Simulation summary

hexagonal close-packed Mg was studied in DFT (PBEsol), where its bulk modulus equals 37 GPa. Experiment gives it a bulk modulus of 35.7 GPa.
Within rev-vdW-DF2, inverse perovskite Sc₃AlC is found to have a calculated band gap of 0.00 eV.
Within DFT (LDA), B3 ZnO is found to have a volume of 11.2 Å³ per atom. In the lab, ZnO (P63mc) shows a volume of 11.90 Å³/atom (298 K, diffraction).
ScAlN2 in P3m1 was studied in r²SCAN+SOC (remark: doubtful), where its mean electron effective mass equals 0.78 electron masses.
Within DFT (PBE), 3C-SiC in F4̄3m, cubic (-0.5% biaxial strain in the (001) plane) is found to have a mean electron effective mass of 0.29 electron masses. In experiments on unstrained SiC (zincblende, F-43m), the electron mass is 0.31 m_e.
B2 IrAl (at 4 GPa) was studied in DFT (PBEsol) (remark: doubtful), where its density of states within about 0.2 eV of the Fermi level equals 0.222 states/eV per atom and its mean Fermi velocity equals 4.039 10⁵ m/s.
rhombohedral Ca2 N1 in R3̄m, rhombohedral (at 1 GPa) was studied in DFT (LDA), where its density of states within about 0.2 eV of the Fermi level equals 0.304 states/eV per atom and its mean Fermi velocity equals 4.467 10⁵ m/s.
rock-salt SrS in Fm-3m (at 3 GPa) was studied in HSE06@PBE, where its calculated band gap equals 3.37 eV. In experiments on SrS (Fm-3m) at ambient pressure, the band gap is 4.1 eV (298 K).